HSE03 gives Ba2RuBiO6 [#225] (remark: not the ground state) a highest spin magnetic moment among all atomic sites of 2.193 Bohr magnetons. PET-OMat-S (machine-learned potential) predicts that CuAuNiSn2 [#156] has an atomic volume of 18.1 Å^3/atom. PET-OMat-S (machine-learned potential) gives HfIr6Sn [P4/mmm] a bulk modulus B0 of 247 GPa. r2SCAN gives Ti4SnSiC2 [P-6m2] an E_form of -0.86 eV per atom. r2SCAN predicts that Sc6NiPt3Cu6 [#174] (at 3 GPa) has a near-Fermi-level density of states (DOS, window half-width ≈ 0.4 eV) of 0.643 states/eV per atom. HSE12 predicts that In2AlNAs2 [#164] has a theoretical band gap of 0.00 eV. PBEsol gives HgIn2PbI3Cl [#2] (ordered P1 structure with 47% unlike-atom pairs) an average electron effective mass of 0.25 m0. HSE06+D3 gives InAl3S4 [#186] (biaxial ε∥ = +2%, (0001) plane) an atomic volume of 23.9 Å^3/atom. GW (G0W0 from r2SCAN) gives Pb2ZnS2Se [#36] (biaxial ε∥ = -0.5%, (001) plane) a theoretical lowest direct band-gap energy E_dir of 2.119 eV. GAM gives TiNbCo2Cu [#40] a theoretical band gap of 0.00 eV. optB88-vdW gives B2 IrAl [#221] (biaxial ε∥ = +1.5%, (111) plane) a theoretical band gap of 0.00 eV. optB86b-vdW gives MgTiRh4Zn2 [P4/mmm] (P4/mmm order with 100% unlike pairs) a near-Fermi-level density of states (DOS, window half-width ≈ 0.4 eV) of 0.426 states/eV per atom. r2SCAN+D3(BJ)-ATM gives C16H11BrO [P21/c] (at 1 GPa) an atomic volume of 9.7 Å^3/atom. Experiment gives C16H11BrO (P21/c) at ambient pressure a volume of 10.64 Å³/atom (153 K, diffraction). HSE06 predicts that RuNi3Cu4 [Cmm2] (+1.12% shear strain between [010] and [100]) has a theoretical band gap of 0.00 eV. AM05 gives VRuCoPt [#47] an atomic volume of 12.6 Å^3/atom. SevenNet-0 (machine-learned potential) predicts that Pb3ZrTi2O9 [#123] (at 6 GPa) has an atomic volume of 12.9 Å^3/atom.